AM05 gives TaVMoSi6 (P2) (-1.2% biaxial strain in the (001) plane) an electronic DOS in a window of about ±0.2 eV centered on the Fermi energy of 0.379 states/eV per atom.

r2SCAN+D3(BJ) gives monoclinic SnMgO2 (P21/m, monoclinic) a harmonic mean of the directional hole effective masses of 1.151 m_0.

mBJ gives 24R-carborundum a calculated energy band gap of 2.69 eV. Experiment gives it a band gap of 2.73 eV (24R, indirect, exciton energy gap, free-exciton binding energy not added, low temperature, optical absorption and luminescence).

rVV10 gives B1 thorium(IV) carbide an electronic DOS in a window of about ±0.2 eV centered on the Fermi energy of 0.465 states/eV per atom, an avg. Fermi velocity vF of 3.925 10⁵ m/s, a polycrystalline shear modulus in the Voigt-Reuss-Hill approximation of 72.65 GPa, a Young's modulus (Voigt–Reuss–Hill average) of 184.4 GPa, an elastic constant C11 of 219.4 GPa and an elastic constant C12 of 89.91 GPa.

Stillinger-Weber (force field) gives trigonal ordered ZnSe0.5Te0.5 (P3m1, trigonal) (remark: without LO-TO splitting) a top zone-centre optical mode of 319 cm^-1.

PBE+U gives LiMnZr2F11 (C2/m) a highest spin moment of any atom of 4.690 μB.

r²SCAN predicts that orthorhombic BaSrZrRuO6 (Pmmm, orthorhombic) (remark: doubtful) has an electronic DOS in a window of about ±0.2 eV centered on the Fermi energy of 0.170 states/eV per atom, a spin polarization near the Fermi level of -99.95 % and a highest spin moment of any atom of 1.434 μB.

GGA-PBE gives hexagonal nickel monosilicide (P63/mmc, hexagonal) (wurtzite input cell) a formation enthalpy of -0.02 eV/atom. In the lab, NiSi (Pnma) shows a formation enthalpy of -86.3 kJ/mol.

DFT-LDA predicts that orthorhombic ordered Ta0.8Nb0.2N (Amm2, orthorhombic) (biaxial ε∥ = -3%, (001) plane) has an electronic DOS in a window of about ±0.2 eV centered on the Fermi energy of 0.070 states/eV per atom.

r2SCAN+D3(BJ) predicts that SnO2 (P6422) has a calculated energy band gap of 2.62 eV. As measured, SnO2 (tetragonal) has a band gap of 3.6 eV (bulk value).

r²SCAN gives HfTi3Si4 (Pm) (-2% biaxial strain in the (001) plane) an electronic DOS in a window of about ±0.2 eV centered on the Fermi energy of 0.264 states/eV per atom.

rSCAN gives a sheet of TiZrPTe2 (+4.8% uniaxial strain in its plane, at right angles to a shortest lattice vector, other dimensions held) a work function of 5.24 eV.

HSE gives layered perovskite KLaTiO4 a calculated smallest direct gap of 4.222 eV. In experiments on it, the band gap is 4.09 eV (powder).

r²SCAN predicts that W3Mo5 (C2) (+2.4% biaxial strain in the (001) plane) has an electronic DOS in a window of about ±0.2 eV centered on the Fermi energy of 0.523 states/eV per atom and an average in-plane stress (tensile positive) of 10.58 GPa.

PET-MAD-S 1.6 (machine-learned potential) predicts that hexagonal ScAl3C3 (P63/mmc, hexagonal) has a polycrystalline shear modulus in the Voigt-Reuss-Hill approximation of 133.6 GPa, a Young's modulus (Voigt–Reuss–Hill average) of 310.6 GPa, an elastic constant C11 of 339.9 GPa, an elastic constant C12 of 89.15 GPa, an elastic constant C13 of 60.41 GPa and an elastic constant C33 of 287.6 GPa.

SevenNet-l3i5 (machine-learned potential) predicts that trigonal ZrAlN2 (P-3m1, trigonal) has an elastic constant C44 of 35.90 GPa.

GGA-PBEsol predicts that cubic TaFe2 (Fd-3m, cubic) (remark: doubtful) has a spin polarization near the Fermi level of -13.99 %.

GGA-PBE predicts that rhombohedral LiNi6Sn4 (R-3m, rhombohedral) has a lattice parameter a of 5.267 Å and a cell length c of 20.65 Å.

SevenNet-l3i5 (machine-learned potential) gives orthorhombic HfWTi2O8 (Imm2, orthorhombic) (-2.4% axial strain along [010] at fixed cross-section) a strain energy per atom of 8.567 meV atom⁻¹ and a uniaxial stress (tension positive) of -10.14 GPa.

GGA-PBEsol predicts that trigonal Au5Pb2O6 (P-31m, trigonal) (remark: doubtful: it includes the strain energy of another functional's geometry) has a formation enthalpy of -0.28 eV/atom.

GLLB-SC predicts that monoclinic HfSi4C5 (Cm, monoclinic) has a harmonic mean of the directional hole effective masses of 0.959 m_0.

GGA-PBEsol gives tetragonal RbCdSb (P4/nmm, tetragonal) a cell volume per atom of 33.2 Å³/atom.

r2SCAN+SOC gives cubic yttrium platinum antimonide (F-43m, cubic) (remark: without LO-TO splitting) a top zone-centre optical mode of 185 cm^-1.

r²SCAN predicts that half-Heusler ErNiSb has an avg. Fermi velocity vF of 1.177 10⁵ m/s and a highest spin moment of any atom of 2.884 μB.

GGA-PBE predicts that hexagonal HfZrVRe3 (P63mc, hexagonal) (biaxial ε∥ = +3%, (0001) plane) has a cell volume per atom of 17.7 Å³/atom.

EAM (force field) gives hexagonal TiCu (P-6m2, hexagonal) (biaxial ε∥ = -2.4%, (0001) plane) (remark: doubtful: it relaxed to a cell whose proportions differ from the given one's by over 8%) a strain energy per atom of 11.66 meV atom⁻¹ and an average in-plane stress (tensile positive) of -5.440 GPa.

MACE-MPA-0 (machine-learned potential) predicts that rhombohedral CsScPBr (R3m, rhombohedral) has a minimum optical phonon frequency ω_min at the Γ point (imaginary modes negative) of 52.29 cm^-1.

PBE+U gives CsNiInF6 (Imma) a cell volume per atom of 17.7 Å³/atom.

bond-order (force field) gives CdZnTe2 (P-4m2) (+2.4% biaxial strain in the (110) plane, other dimensions held) a minimum optical phonon frequency ω_min at the Γ point (imaginary modes negative) of 84.46 cm^-1.

DFT-LDA predicts that rhombohedral PbZnSSe (R3m, rhombohedral) (remark: doubtful: it includes the strain energy of another functional's geometry) has a formation enthalpy of -0.43 eV/atom.

SevenNet-l3i5 (machine-learned potential) predicts that monoclinic ordered Ga0.5Al0.5N (Cm, monoclinic) (biaxial ε∥ = +1.2%, (001) plane) has a strain energy per atom of 3.351 meV atom⁻¹ and an average in-plane stress (tensile positive) of 3.954 GPa.

GGA-PBEsol predicts that zinc-blende GaBi (F-43m) has an electronic DOS in a window of about ±0.2 eV centered on the Fermi energy of 0.106 states/eV per atom, a polycrystalline shear modulus in the Voigt-Reuss-Hill approximation of 20.95 GPa, a Young's modulus (Voigt–Reuss–Hill average) of 53.85 GPa, an elastic constant C11 of 60.71 GPa, an elastic constant C12 of 32.31 GPa and an elastic constant C44 of 27.19 GPa.